DFT results

AuTiZr2 in P4/mmm was studied in EAM (force field), where its volume equals 21 Å³/atom.

BaCrS2 in P4/nmm was studied in SevenNet-0 (machine-learned potential), where its volume equals 25 Å³/atom.

Within rVV10, MgPbBr4 in P2/m is found to have a volume of 31 Å³/atom.

CdMnNbO6Zn in P1 was studied in r2SCAN+rVV10, where its volume equals 11 Å³/atom.

FrAuI2Cl in I4/mmm was studied in DFT-r2SCAN, where its volume equals 40 Å³/atom.

Within SevenNet-l3i5 (machine-learned potential), Fe5Co3PdNi in P4mm is found to have a volume of 12 Å³/atom.

IrMoTaTi in F-43m was studied in DFT-r2SCAN, where its volume equals 16 Å³/atom.

Ba2O7Sb2 in Cmcm was studied in DFT-r2SCAN, where its volume equals 15 Å³/atom.

Within DFT-r2SCAN, GaMgNO in Pca21 is found to have a volume of 12 Å³/atom.

ordered CdS0.25Te0.75 in P-43m was studied in DFT-PBEsol, where its volume equals 32 Å³/atom.

Within r2SCAN+rVV10, cubic lithium iodide is found to have a volume of 27 Å³/atom. As measured, LiI (Fm-3m) has a volume of 27.00 Å³/atom (diffraction).

MoS2Te2W in Pm was studied in PET-OMat-S+D3(BJ) (machine-learned potential), where its volume equals 20 Å³/atom.

Within HSE06+D3, SrBi2O4 in R-3m is found to have a volume of 20 Å³/atom.

As2CsRu2 in I4/mmm was studied in DFT-HSE06, where its volume equals 25 Å³/atom.

Within DFT-r2SCAN, FrH2Na in P4/nmm is found to have a volume of 23 Å³/atom.

Within DFT-r2SCAN, Cl5Cs2FTc in I4mm is found to have a volume of 30 Å³/atom.

Within DFT-r2SCAN, Fe3In in P63/mmc is found to have a volume of 14 Å³/atom.

CoLaPt3Rh in Imma was studied in DFT-r2SCAN (remark: not the ground state), where its volume equals 18 Å³/atom.

S4Sn3Te2 in C2/m was studied in rVV10, where its volume equals 28 Å³/atom.

Within DFT-r2SCAN, BiSc2Te3Y2 in Cmmm is found to have a volume of 28 Å³/atom.

AlTi8 in I4/mmm was studied in EAM (force field), where its volume equals 17 Å³/atom.

As4BeGe2Zn in I-4 was studied in DFT-PBEsol, where its volume equals 21 Å³/atom.

CuPrSb2 in P4/nmm was studied in MACE-MPA-0 (machine-learned potential), where its volume equals 25 Å³/atom.

Within BEEF-vdW, FeGeMn2N in I4/mcm (remark: doubtful: a missing or small moment may come from starting with too little spin, or none) is found to have a volume of 11 Å³/atom.